Simulation summary

With r²SCAN, we obtain for TaGe (space group F-43m) a volume of 24.7 Å³ per atom. Calculations on wurtzite LiF (space group P63mc) (+2% biaxial strain in the (0001) plane) with PET-OMAD-S (machine-learned potential) yield a volume of 10.1 Å³ per atom. As measured, unstrained LiF (Fm-3m) has a volume of 8.17 Å³/atom (diffraction). With PET-OMAD-S (machine-learned potential), we obtain for rhombohedral Hg2Cd6S3Se5 (space group R3m, no. 160) a volume of 21.5 Å³ per atom. With PET-MAD-S 1.6 (machine-learned potential), we obtain for rhombohedral In2NP (space group R3m, no. 160) a volume of 20.3 Å³ per atom. With vdW-DF-cx, we obtain for trigonal InGa2SbBi2 (space group P3m1, no. 156) a volume of 33.8 Å³ per atom. Calculations on In5NP2As2 (space group R3m) with PET-OMAD-S (machine-learned potential) yield a volume of 24.4 Å³ per atom. Calculations on orthorhombic Pt2MoAl (space group Pmm2, no. 25) with GGA-PBEsol yield a volume of 14.7 Å³ per atom. With PBE+D3, we obtain for In2SeS (space group P-6m2) a volume of 28.6 Å³ per atom. Calculations on Mo2S2SeTe (space group P3m1) with r²SCAN+D3(BJ) yield a volume of 20.2 Å³ per atom. With GGA-PBEsol, we obtain for MgHgSe2 (space group P3m1) (-2.25% uniaxial strain along [1-100]) a volume of 27.4 Å³ per atom. With GGA-PBE, we obtain for MgMn6Sn6 (space group P6/mmm) a volume of 17.7 Å³ per atom. With SevenNet-l3i5 (machine-learned potential), we obtain for hexagonal MoLa2N2O2 (space group P-6m2, no. 187) (at 5 GPa) (remark: doubtful: it relaxed to a cell whose proportions differ from the given one's by over 8%) a volume of 16.2 Å³ per atom. With GGA-PBEsol, we obtain for rhombohedral SnSi4C3Ge2 (space group R3m, no. 160) (at 1.5 GPa) a volume of 15.0 Å³ per atom. Calculations on Cu2ScAlO4 (space group C2/m) with SevenNet-l3i5 (machine-learned potential) yield a volume of 11.6 Å³ per atom. With PBE+D3(BJ), we obtain for hexagonal PtMoS4 (space group P-6m2, no. 187) (-0.8% uniaxial strain along [11-20]) a volume of 17.8 Å³ per atom. Calculations on tetragonal RhNb (space group P4/mmm, no. 123) with MACE-MPA-0 (machine-learned potential) yield a volume of 16.0 Å³ per atom. Experimentally, it has a volume of 15.38 Å³/atom (diffraction). Calculations on monoclinic AlGa3P2As2 (space group Pm, no. 6) (+1.6% biaxial strain in the (001) plane) with LDA yield a volume of 21.5 Å³ per atom. With PET-MAD-S 1.6 (machine-learned potential), we obtain for InAlN2 (space group Pmn21) (+1.5% biaxial strain in the (001) plane) a volume of 13.0 Å³ per atom. Calculations on tetragonal CrWO6 (space group P4/mmm, no. 123) (-1% biaxial strain in the (001) plane) with GGA-PBE yield a volume of 12.7 Å³ per atom. With GGA-PBE, we obtain for CuPt-ordered GaInSb2 (space group R3m, no. 160) (+1% uniaxial strain along [0001]) a volume of 33.5 Å³ per atom. Calculations on ε-titanium dihydride (space group I4/mmm, no. 139) (-0.8% biaxial strain in the (001) plane) with GGA-PBEsol yield a volume of 6.9 Å³ per atom. Experiment gives unstrained TiH2 (I4/mmm) a volume of 7.25 Å³/atom (diffraction). Calculations on orthorhombic Mo2W3 (space group Fmmm, no. 69) (-3.6% biaxial strain in the (100) plane) with EAM (force field) yield a volume of 15.2 Å³ per atom. Calculations on monoclinic Sn4Cu3Au4Pd (space group C2/m, no. 12) (at 3 GPa) with GGA-PBEsol yield a volume of 17.7 Å³ per atom. With GGA-PBEsol, we obtain for Hg2SeTe (space group R3m) a volume of 31.8 Å³ per atom. Calculations on CsCl-type LiAg (space group Pm-3m) with PET-OMat-S (machine-learned potential) yield a volume of 16.1 Å³ per atom. Experiment gives it a volume of 15.90 Å³/atom (diffraction). Calculations on w-boron nitride (+1% uniaxial strain along [1-100]) with LDA yield a volume of 5.8 Å³ per atom. Experimentally, unstrained BN (F-43m) has a volume of 5.91 Å³/atom (diffraction). Calculations on Mg2TiSiO6 (space group R3) with LDA yield a volume of 9.3 Å³ per atom. With GGA-PBE, we obtain for monoclinic GeSi2O6 (space group C2, no. 5) a volume of 13.7 Å³ per atom. Calculations on tetragonal Ti3Sr2BaO9 (space group P4/mmm, no. 123) (+1.6% biaxial strain in the (001) plane) with rigid-ion Morse (force field) yield a volume of 12.5 Å³ per atom. Calculations on rhombohedral SZO (space group R3m, no. 160) with LDA yield a volume of 13.7 Å³ per atom. As measured, SrZrO3 (Pnma) has a volume of 13.79 Å³/atom (diffraction). Calculations on orthorhombic scandia (space group Pna2_1, no. 33) with GGA-PBEsol yield a volume of 12.2 Å³ per atom. In the lab, Sc2O3 (Ia-3) shows a volume of 11.80 Å³/atom (diffraction). Calculations on Mn2FePd3 (space group Cmmm) with GGA-PBEsol yield a volume of 13.9 Å³ per atom.